Crystal & Symmetry & Case & Functional & Remark & Result & measured \\
\hline
rhombohedral Ta₆ReCo₆ & #166 & - & DFT-r2SCAN & - & maximum magnetic moment on an individual atom 1.06 μ_B; μ_0M_s 0.00 T; unsigned degree of spin polarisation at EF 0.00 %; magnetic energy difference ΔE = E_other − EFM (lowest-energy other order) -12 meV per magnetic atom & - \\
monoclinic ZnCo₂HfO₆ & #4 & - & r2SCAN+U & - & maximum magnetic moment on an individual atom 1.83 μ_B; μ_0M_s 0.00 T & - \\
triclinic FeV₂O₅ & #2 & - & r2SCAN+U & - & incompressibility 126 GPa & - \\
NiPd5Hg4 & P4/mmm & double counting: fixed, bands: r2scan, kelvin: 600 & r2SCAN+DMFT at 600 K with a fixed double counting, paramagnetic & - & band gap of the paramagnetic state from DMFT 0.0 eV; maximum persistent local magnetic moment along one axis in the paramagnetic state (DMFT) 0.70 μ_B; largest DMFT instantaneous on-site magnetic moment (z component) 1.03 μ_B & - \\
rutile-type PdF2 & P42/mnm & - & UppASD on a fit to orders in HSE06 & - & T_N used for spin dynamics 424 K; maximum spin-wave frequency at 300 K 15.3 THz; spectral width of the highest-frequency magnon peak at 300 K 2.9 THz & - \\
triclinic HfTi₃O₅ & #2 & - & r2SCAN+U & - & D_calc 6.09 g/cc; energy above the lowest-energy combination of other phases 120 meV/atom & - \\
hexagonal Ti₃CuC₂ & #194 & - & DFT-r2SCAN & the magnetic order is undecided & maximum magnetic moment on an individual atom 0.10 μ_B; μ_0M_s 0.10 T; unsigned degree of spin polarisation at EF 34 %; magnetic energy difference ΔE = E_other − EFM (lowest-energy other order) 3.2 meV per magnetic atom & - \\
monoclinic Y₂ZrGeTe₆ & #8 & - & r2SCAN+rVV10 & - & calculated band gap Eg 0.3 eV & - \\
Mn2FeGa & P4/mmm & - & DFT-r2SCAN & - & volume 13 A^3/atom & - \\
triclinic LuFe₂CrO₆ & #1 & transition: Curie & r2SCAN linear response & - & paramagnetic Curie temperature θp from linear-response theory -904 K & - \\
tetragonal CuWO₃ & #81 & NSP calculation & DFT-r2SCAN & - & formation energy -1.7 eV per atom & - \\
orthorhombic TlInSiF₆ & #67 & - & DFT-HSE06 & - & calculated Eg^dir 3.30 eV & - \\
SrNi2As2 & I4/mmm & - & DFT-r2SCAN & - & shear modulus 33 GPa; Young's modulus (Y) 84 GPa & - \\
cubic NiO & - & - & r2SCAN+rVV10 & - & volume 9 A^3/atom & volume 9.12 Å³/atom (diffraction) \\
monoclinic Sr₅Mo₃O₁₂ & #14 & - & DFT-r2SCAN & - & net magnetic moment μ 0.0 μB/atom & - \\
monoclinic InRuO₄ & #14 & - & DFT-r2SCAN & - & volume 11 A^3/atom & - \\
orthorhombic InGeF₇ & #62 & NSP calculation & r2SCAN+U+rVV10 & - & D_calc 4.47 g/cc & - \\
orthorhombic MnPt₂B & #63 & - & DFT-r2SCAN & - & net magnetic moment μ 0.0 μB/atom & - \\
Li7VAl7Si8 & F-43m & double counting: fixed, bands: pbesol, kelvin: 600 & PBEsol+DMFT at 600 K with a fixed double counting & - & relative DMFT spectral weight of the magnetic ions at the poorer gap edge (taken as 0 for no gap or a gap set by a wide band) 0.00 % & - \\
cubic Si₃As₄ & #215 & - & DFT-r2SCAN & - & net magnetic moment μ 0.0 μB/atom & - \\
tetragonal TiCo₃ & #139 & compare: mixture & RPBE & - & GGA-RPBE atomic volume 12.19 A^3/atom; ΔEf (RPBE) -0.180 eV per atom; largest atomic magnetic moment calculated with the RPBE functional 1.34 μ_B & TiCo3 (Pm-3m): volume 11.38 Å³/atom (diffraction) \\
PtTi2Te4 & Cm & - & r2SCAN+rVV10 & - & formation energy -0.7 eV per atom & - \\
tetragonal GeIr₂O₇ & #136 & - & r2SCAN+rVV10 & the magnetic order is undecided & maximum magnetic moment on an individual atom 0.11 μ_B; μ_0M_s 0.03 T; unsigned degree of spin polarisation at EF 68 % & - \\
Hf3Fe3Ga2Ge & P-62m & - & DFT-r2SCAN & - & maximum magnetic moment on an individual atom 2.39 μ_B; μ_0M_s 0.00 T; unsigned degree of spin polarisation at EF 0.00 %; magnetic energy difference ΔE = E_other − EFM (lowest-energy other order) -30 meV per magnetic atom & - \\